Computed values

formula & symmetry & case & measured & method & remark & result \\
\hline
iridium(IV) sulfide (IrS$_{2}$) & P-1 & (001) facet & - & DFT (r2SCAN) & - & work function Φ 5.98 eV \\
Hf$_{2}$GeTe$_{2}$ & P-3c1 & scheme: MBD-FI, parts: layers & - & HSE06+TS (on r²SCAN+D4's structures) & - & HSE06+TS exfoliation energy 27.1 meV/Å² \\
cadmium orthoborate (Cd$_{3}$(BO$_{3}$)$_{2}$) & Pnnm & - & - & DFT (r2SCAN) & - & mass per unit volume 5.82 g/cm^3; signed distance to the hull of all other phases (positive above) -11 meV/atom; atomization energy per atom 4.89 eV/atom \\
rock-salt vanadium monocarbide & - & - & band gap 0 eV (NaCl type, a metal, no gap) & DFT (r2SCAN) & - & calculated bandgap 0.00 eV \\
Ac$_{2}$Be$_{2}$O$_{5}$ & C2/c & - & - & DFT (r2SCAN) & - & average volume per atom 12.3 A^3/atom \\
CsInO$_{2}$ & R-3m & - & - & DFT (r2SCAN) & - & mass per unit volume 6.84 g/cm^3; signed distance to the hull of all other phases (positive above) 46 meV/atom; atomization energy per atom 3.82 eV/atom \\
AlIrBr$_{2}$Cl$_{4}$ & C2/c & - & - & r²SCAN+rVV10 & - & average volume per atom 23.6 A^3/atom \\
CrV$_{5}$F$_{24}$ & P-1 & - & - & hybrid DFT (HSE06) & - & calculated bandgap 2.80 eV \\
YPd$_{5}$Hg$_{2}$ & I4/mmm & - & - & DFT (r2SCAN) & - & magnetic moment per atom 0.00 μB per atom \\
high-pressure δ-vanadia & - & - & - & r²SCAN+U+rVV10 & - & magnetic moment per atom 0.00 μB per atom \\
Sr$_{2}$BiI & I4$_{1}$/amd & - & - & hybrid DFT (HSE06) & - & calculated minimum vertical gap between the valence and conduction bands 1.45 eV; calculated E$_{g}$ (with SOC) 1.07 eV \\
CuS4O13 & P21/c & - & - & r²SCAN+U+rVV10 & - & enthalpy of formation -1.25 eV/atom \\
silicon dioxide (SiO$_{2}$) & P-62c & - & SiO2 (P42/mnm): optical gap 8.75 eV (single crystal, 290 K, optical absorption threshold) & hybrid DFT (HSE06) & - & calculated minimum vertical gap between the valence and conduction bands 7.31 eV \\
Mg2CdSe3 & Cc & - & - & r²SCAN+rVV10 & - & enthalpy of formation -1.21 eV/atom \\
Ba$_{10}$Bi$_{4}$O$_{3}$ & I4/mmm & - & - & r²SCAN+rVV10 & - & compression modulus 39 GPa \\
ScRhTe(11-23) & P6$_{3}$mc & - & - & DFT (r2SCAN) & - & γ$_{surf}$ 0.89 J/m² \\
CsAg & P2$_{1}$3 & - & - & DFT (r2SCAN) & - & enthalpy of formation 0.17 eV/atom \\
FeNiAs4 & P2/m & - & - & DFT (r2SCAN) & - & average volume per atom 15.7 A^3/atom \\
La$_{6}$TcO$_{12}$ & R-3 & - & - & DFT (r2SCAN) & - & enthalpy of formation -3.28 eV/atom \\
CsCe$_{6}$O$_{12}$ & P-3m1 & - & - & DFT (r2SCAN) & the magnetic order is undecided & largest atomic magnetic moment 0.39 μ_B; saturation magnetisation μ_0M_s 0.04 T; absolute spin polarisation at the Fermi level 96 %; energy of the lowest non-ferromagnetic order relative to the ferromagnetic state 0.0 meV per magnetic atom \\
FeAl$_{7}$(BAs$_{4}$O$_{16}$)(AsO$_{4}$)$_{5}$ & C2 & neutral point defect V$_{O}$ & - & r²SCAN+U & - & M$_{tot}$(with vacancy) − M$_{tot}$(pristine) 0.00 μ_B \\
Y$_{8}$WMo$_{7}$O$_{24}$ & P1 & - & - & r²SCAN+U & - & enthalpy of formation -2.94 eV/atom \\
Ba$_{6}$Mg$_{19}$Al$_{5}$ & F-43m & - & - & DFT (r2SCAN) & - & enthalpy of formation -0.06 eV/atom \\
Ag5Al3F14 & P4/mnc & - & - & r²SCAN+D4 & - & compression modulus 64 GPa \\